With PBEsol, we obtain for CaIr$_2$In$_7$ (space group I4/mmm) a calculated band gap of 0.00 eV. Calculations on the (11$\bar{2}$0) surface of ScMoO$_2$ (space group R$\bar{3}$m) (film 4.5 angstroms in thickness) with PBEsol (remark: doubtful: a missing or small moment may come from starting with too little spin, or none) yield a work function of 2.90 eV. Calculations on the (110) surface of Ti$_2$CoIn (space group C2/m) (film 9.0 angstroms in thickness) with HSE06 yield a density of states within about 0.2 eV of the Fermi level of 0.408 states/eV per atom. Calculations on In on the Fe site (next to 4 Fe and 4 Ga) in D03 Fe$_3$Ga (sublattice concentration 1/24) with optPBE-vdW (remark: doubtful: it includes the strain energy of another functional's geometry) yield a substitution energy of 1.52 eV. Calculations on the (001) surface of BeP2 (space group P21/c) (6.9 Å film) with PBEsol+D3(BJ) (remark: doubtful: it includes the strain energy of another functional's geometry) yield a surface energy of 1.39 J/m². Calculations on Zn on the Ni site in Co$_3$Ni$_3$Cu (space group P6$_3$/m) (sublattice concentration 1/12) with r2SCAN yield a density of states within about 0.4 eV of the Fermi level of 0.895 states/eV per atom, a spin polarisation near the Fermi level of -67.29 %, a net spin moment of the cell of 30.37 μB and a largest spin moment on one atom of 2.007 μB. Calculations on the neutral K vacancy in RbKAuSb (space group Ama2) (32 atoms/cell) with PBEsol (remark: doubtful) yield a net spin moment of the cell of 0.246 μB and a largest spin moment on one atom of 0.033 μB. With r2SCAN, we obtain for θ-tantalum nitride a bulk modulus of 361 GPa. When TaN (P-6m2) is measured, the bulk modulus is 369 GPa (powder, synchrotron XRD in a diamond anvil cell to 41 GPa). Calculations on CaMnRuGe2 (space group I-4m2) with r2SCAN yield a density of states within about 0.2 eV of the Fermi level of 0.403 states/eV per atom, a spin polarisation near the Fermi level of -17.52 % and a largest spin moment on one atom of 3.317 μB. Calculations on Ni on the Co site in V$_6$RhCo (space group Pm$\bar{3}$) (sublattice concentration 1/4) with AM05 yield a density of states within about 0.4 eV of the Fermi level of 1.053 states/eV per atom. With SCAN+rVV10, we obtain for the neutral O vacancy (next to 1 Nb and 1 Ta) in K$_4$Ta$_3$NbO$_{12}$ (space group Im$\bar{3}$m) (40 atoms/cell) (remark: doubtful: the moment doesn't fit the electron count, so bands are partly filled on this k-mesh) a net spin moment of the cell of 1.313 μB and a largest spin moment on one atom of 0.224 μB. With HSE06, we obtain for the neutral Ta vacancy (site 1 of 2) in HfTa$_4$VC$_4$ (space group P2/m) (30 atoms/cell) a density of states within about 0.4 eV of the Fermi level of 0.283 states/eV per atom. With PBEsol, we obtain for Ti substituting for Cr in Nb3Cr (space group Fm-3m) (1 in 8) a density of states within about 0.4 eV of the Fermi level of 1.303 states/eV per atom. With r2SCAN, we obtain for the (110) surface of Cd$_2$SeTe (space group Pmc2$_1$) (film 11.5 angstroms in thickness) a surface energy of 0.27 J/m². With MS-PBEl, we obtain for C on the N site (site 1 of 3) in Ga$_2$AlN$_3$ (space group P$\bar{4}$m2) (sublattice concentration 1/24) (remark: doubtful) a net spin moment of the cell of 0.333 μB and a largest spin moment on one atom of 0.095 μB. With GAM, we obtain for an atomically thin sheet of Sn$_2$PtS$_6$ (space group C2/m) (2-layer) an ionization energy of 6.43 eV. With r²SCAN+D3(BJ), we obtain for the (010) surface of CdSnZnO$_3$ (space group P2$_1$/m) (film 4.4 angstroms in thickness) a calculated band gap of 1.40 eV. Calculations on a neutral N interstitial in HfTa5C5 (space group C2/m) (33-atom cell, from the pure elements) with r²SCAN+SOC (remark: doubtful: it includes the strain energy of another functional's geometry) yield a formation energy of -1.55 eV. With HSE06, we obtain for Sn on the P site in Na$_3$InP$_2$O$_8$ (space group C2/m) (sublattice concentration 1/8) a calculated widest gap near the Fermi level of 2.489 eV, a calculated gap between filled and empty levels of 2.346 eV, a net spin moment of the cell of 1 μB and a largest spin moment on one atom of 0.796 μB. With HSE06, we obtain for the (001) surface of Mg$_2$PdAu$_8$ (space group C2/m) (film 12.4 angstroms in thickness) a density of states within about 0.2 eV of the Fermi level of 0.246 states/eV per atom. With PBEsol, we obtain for the (010) surface of Na$_2$ZrSe$_3$ (space group C2/m) (film 12.0 angstroms in thickness) an electron affinity of 4.70 eV. With r2SCAN, we obtain for an atomically thin sheet of HfTiVSe$_6$ (space group Cm) (2-layer) a density of states within about 0.2 eV of the Fermi level of 0.347 states/eV per atom, a spin polarisation near the Fermi level of 68.33 % and a largest spin moment on one atom of 1.433 μB. Calculations on Ca on the Li site (site 1 of 2) in hexagonal lithium peroxide (space group P6$_3$/mmc) (sublattice concentration 1/36) with HSE06 yield a substitution energy of 1.50 eV. With r2SCAN, we obtain for NiAg$_2$Al$_4$ (space group I4mm) (remark: doubtful: it includes the strain energy of another functional's geometry) a formation energy of -0.16 eV per atom.